Calculated properties

Within DFT (PBEsol), BaPdZnGa in R3m is found to have a mean atomic volume of 23.8 Å^3/atom.

Within DFT (PBEsol), BiTeS in C2/m (+3.6% uniaxial strain along [010]) is found to have a mean atomic volume of 30.5 Å^3/atom.

Within r2SCAN meta-GGA, Sr2IrH5 in I4mm (+3.6% uniaxial strain along [001]) is found to have a mean atomic volume of 14.2 Å^3/atom.

BeMgGeTe4 in I-4 was studied in mBEEF, where its mean atomic volume equals 30.8 Å^3/atom.

Within TPSS, Nb2CuCS2 in P3m1 is found to have a mean atomic volume of 14.9 Å^3/atom.

In6NP5 in P3m1 was studied in HSE06 hybrid DFT, where its mean atomic volume equals 23.9 Å^3/atom.

RbAgI2O6 in Pm was studied in HSE06 hybrid DFT, where its mean atomic volume equals 19.2 Å^3/atom.

Na4KI5 in Immm was studied in PET-OMat-S (machine-learned potential), where its mean atomic volume equals 37.2 Å^3/atom.

CaNiAuSi2 in I-4m2 was studied in r2SCAN meta-GGA, where its mean atomic volume equals 17.0 Å^3/atom.

Ga5P2As3 in Cm (at 6 GPa) was studied in GFN1-xTB (tight binding), where its mean atomic volume equals 21.5 Å^3/atom.

Mg2CdZnTe4 in P-4m2 (+3% biaxial strain in the (110) plane) was studied in PET-OMAD-S (machine-learned potential), where its mean atomic volume equals 32.7 Å^3/atom.

In experiments on TeO2 (P41212), the volume is 14.70 Å³/atom (diffraction). Within HSE06+D3(BJ), TeO2 in P42/mbc is found to have a mean atomic volume of 15.7 Å^3/atom.